Simulation summary

With HSE06 hybrid DFT, we obtain for LaTaON2 (Ima2) a net moment of 0.00 μB per atom. With r2SCAN+U, we obtain for orthorhombic CoLa2O4 (Ibam, no. 72) an energy of formation of -2.83 eV per atom. Calculations on TlBH4 (F-43m) with AFQMC on cohesion (against r2SCAN) yield a correction by AFQMC to the cohesive energy of 0.02 eV per atom. With r2SCAN+U fit to orders, we obtain for orthorhombic sodium trifluoromanganate (Pnma, no. 62) a magnon bandwidth by the fit to orders of 9 meV, a Curie-Weiss temperature by the fit to orders of -87 K, a magnon speed by the fit to orders of 3.3 km/s and a mean-field Néel temperature by the fit to orders of 87 K. As measured, it has a Curie-Weiss temperature of -117 K (distorted perovskite, from high-temperature susceptibility). Calculations on tetragonal InKGeTe4 (I-4, no. 82) with r2SCAN meta-GGA yield a density of 4.51 g/cm³, an energy above competing phases of 23 meV/atom and a cohesive energy of 2.82 eV/atom. With DFT (PBE), we obtain for half-Heusler PtHfGe (F-43m, no. 216) a volume of 19.7 Å³ per atom. Calculations on tetragonal Ni2Ta3C3 (I4/mmm, no. 139) with r2SCAN meta-GGA yield a density of 12.90 g/cm³, an energy above competing phases of 51 meV/atom, a cohesive energy of 7.47 eV/atom and a states at Fermi level of 0.68 per eV per atom. With an optimally tuned hybrid with spin-orbit coupling, we obtain for ZnTe (F-43m) a calculated band gap of 2.34 eV. Experiment gives it a band gap of 2.2 eV (approximate). With r2SCAN meta-GGA, we obtain for tetragonal MnSrSbF (P4/nmm, no. 129) an energy of formation of -2.06 eV per atom. Calculations on Sr2CuFeO5 (P4/mmm) with r2SCAN+U yield a net moment of 0.00 μB per atom. Calculations on monoclinic BeRb4P2 (C2/m, no. 12) with r2SCAN+rVV10 yield an energy of formation of -0.44 eV per atom. Calculations on Nb2Ni3Ga (P63/mmc) with DFT (PBE) yield an energy of formation of -0.31 eV per atom. With r2SCAN+U, we obtain for LiMn2O4 (Pmn21) a volume of 9.8 Å³ per atom. Experiment gives LiMn2O4 (Fd-3m) a volume of 9.98 Å³/atom (diffraction). Calculations on cubic RhCs3F6 (Fm-3m, no. 225) with r2SCAN meta-GGA yield a bulk modulus of 36 GPa. Calculations on cubic Ga4Mo (Im-3m, no. 229) with r2SCAN meta-GGA yield a density of 6.26 g/cm³, a cohesive energy of 3.57 eV/atom and a states at Fermi level of 0.04 per eV per atom. With r2SCANh, we obtain for trigonal MgCuLiS2 (P-3m1, no. 164) a calculated band gap of 2.76 eV. With r2SCAN meta-GGA, we obtain for tetragonal Ba2CuO5C (I-42m, no. 121) a density of 5.59 g/cm³, an energy above competing phases of 20 meV/atom and a cohesive energy of 5.48 eV/atom. With r2SCANh, we obtain for spinel CrFeZnO4 (Imma, no. 74) a calculated band gap of 2.06 eV. With r2SCAN meta-GGA, we obtain for cubic RhCoMnSb (F-43m, no. 216) a net moment of 1.50 μB per atom. Measurements on RhCoMnSb (alloy, F-43m) find a saturation moment per atom of 1.375 μB (5 K, SQUID magnetometry). Calculations on orthorhombic CrKSe (Cmcm, no. 63) with r2SCAN meta-GGA yield a volume of 29.3 Å³ per atom. With r2SCAN+U, we obtain for FeIF (P42/mmc) a calculated least direct gap of 2.95 eV. With r2SCAN+rVV10, we obtain for rhombohedral Ag3YCl6 (R3, no. 146) a density of 4.25 g/cm³, an energy above competing phases of 20 meV/atom and a cohesive energy of 3.64 eV/atom. With r2SCANh, we obtain for orthorhombic CuPN2 (Pna21, no. 33) a volume of 9.6 Å³ per atom. Calculations on orthorhombic FeNbScB2 (Cmmm, no. 65) with r2SCAN meta-GGA yield a volume of 11.7 Å³ per atom. Calculations on orthorhombic RhCo2Mn3As3 (Amm2, no. 38) with r2SCAN meta-GGA yield an energy of formation of -0.36 eV per atom. With r2SCAN+rVV10, we obtain for CsLuI2Cl2 (C2/c) a density of 4.25 g/cm³ and a cohesive energy of 3.89 eV/atom. Calculations on trigonal Tc2SrO8 (P-3m1, no. 164) with DFT (PBE) yield a density of 2.73 g/cm³ and a cohesive energy of 5.56 eV/atom. Calculations on Mn2PtTe3I2 (P63/mmc) with r2SCAN+rVV10 yield a largest atomic moment of 4.43 μB, a magnetisation of 0.00 T and a lead of parallel spins over the best other order of -87 meV per magnetic atom. Calculations on monoclinic Be3K2SiAs4 (Cm, no. 8) with DD-RSH-CAM with spin-orbit coupling yield a calculated band gap of 0.75 eV. With r2SCAN+rVV10, we obtain for cubic Mn2ReH6 (Fm-3m, no. 225) an energy of formation of 0.01 eV per atom. With r2SCAN meta-GGA, we obtain for Li2ReP (P4/nmm) a density of 7.70 g/cm³, an energy above competing phases of 330 meV/atom, a cohesive energy of 3.80 eV/atom and a states at Fermi level of 0.35 per eV per atom. Calculations on orthorhombic Mn2CaB6 (Immm, no. 71) with r2SCAN meta-GGA yield an energy of formation of -0.46 eV per atom.